Computed values

According to WC, cubic SnTiO3 (using the PbTiO3 cell parameters) has a calculated energy band gap of 1.06 eV. As measured, unstrained SnTiO3 (R-3) has a band gap of 1.82 eV (powder, diffuse reflectance).